Task: estimate the PBEsol result for W3Nb [P2/m].
Answer: volume 16.1 Å³ per atom

Q: What does PBEsol give for C5 Nb1 Si4 [P3m1]?
A: The volume is 11.1 Å³ per atom.

In experiments on Ga2 O3 (C2/m), the volume is 10.44 Å³/atom (273 K, diffraction).
Q: What does PBE give for Ga2 O3 [P3121]?
A: The volume is 14.0 Å³ per atom.

Task: estimate the PBE+D3(BJ) result for B5 N6 Sb1 [R32].
Answer: volume 10.3 Å³ per atom

Task: estimate the PET-OMAD-S (machine-learned potential) result for TaNbAsP [Cm].
Answer: volume 16.3 Å³ per atom

Task: estimate the PBEsol result for Hf1 V2 W3 [Cmmm].
Answer: volume 15.5 Å³ per atom

Q: What does PBE+D3(BJ) give for Mo3 Re1 S4 Se4 [P-6m2] (+1% biaxial strain in the (0001) plane)?
A: The volume is 18.8 Å³ per atom.

Task: estimate the PBEsol result for B2 Fe1 Pt1 [I-4m2].
Answer: volume 9.2 Å³ per atom

Task: estimate the PBE+D3(BJ) result for Ag1 Au1 Br2 [P3m1].
Answer: volume 26.4 Å³ per atom

As measured, Ag (Fm-3m) has a volume of 16.87 Å³/atom (diffraction).
Q: What does EAM (force field) give for Ag [Fm-3m]?
A: The volume is 17.1 Å³ per atom.

Task: estimate the rigid-ion Morse (force field) result for O6 Si2 Sn1 [C2].
Answer: volume 14.8 Å³ per atom

Task: estimate the PBE+D3(BJ) result for As2 I2 Sb1 V1 [P-6m2].
Answer: volume 26.8 Å³ per atom

Q: What does vdW-DF2 give for Bi2 Ni1 Ru1 [P-3m1]?
A: The volume is 23.2 Å³ per atom.

Task: estimate the PBEsol result for Pb6 Se7 Sn1 [R-3].
Answer: volume 28.1 Å³ per atom

Measurements on BaFI (P4/nmm) find a volume of 28.74 Å³/atom (diffraction).
Q: What does PW91 give for PbFCl-type BaFI?
A: The volume is 30.1 Å³ per atom.

Task: estimate the r²SCAN result for Al2TeS [Fmmm] (at 2 GPa).
Answer: volume 24.0 Å³ per atom